Computed values

compound & symmetry & case & theory & mean atomic volume [Å³ per atom] & measured \\
\hline
cubic Hf$_{3}$N$_{4}$ (hafnium(IV) nitride) & #227 & - & MACE-MPA-0 (machine-learned potential) & 13 & Hf3N4 (I-43d): volume 10.75 Å³/atom (diffraction) \\
Zr3Ag3Hg2 & Pmm2 & at 2 GPa & PET-MAD-S 1.6 (machine-learned potential) & 20 & - \\
orthorhombic FeNiB$_{2}$ & #38 & (001) biaxial strain, ε = -1.5% & DFT-PBEsol & 8 & - \\
hexagonal MnFeAs & #189 & at p = 6 GPa & DFT-PBEsol & 12 & MnFeAs (P-62m) at ambient pressure: volume 13.38 Å³/atom (diffraction) \\
rhombohedral Co$_{3}$NiSi$_{8}$ & #166 & (10$\bar{1}$0) biaxial strain, ε = +1% & DFT-PBE & 13 & - \\
moncheite (platinum ditelluride) & - & - & rev-vdW-DF2 & 25 & volume 24.43 Å³/atom (diffraction) \\
orthorhombic KB$_{2}$C$_{6}$ & #38 & uniaxial [010] strain of +1.5% & SevenNet-0 (machine-learned potential) & 14 & - \\
tetragonal Al$_2$GaInN$_4$ & I$\bar{4}$2m & - & DFT-PBE & 12 & - \\
monoclinic Sn$_{2}$Ge$_{2}$S$_{3}$Se$_{3}$ & #12 & - & rev-vdW-DF2 & 23 & - \\
wurtzite aluminum antimonide & - & - & DFT-PBEsol & 29 & AlSb (F-43m): volume 28.86 Å³/atom (diffraction) \\
orthorhombic Pb$_{4}$S$_{3}$Se & #74 & - & DFT-PBEsol & 26 & - \\
monoclinic YSc$_{2}$GaN$_{4}$ & #8 & at p = 8 GPa & DFT-PBEsol & 11 & - \\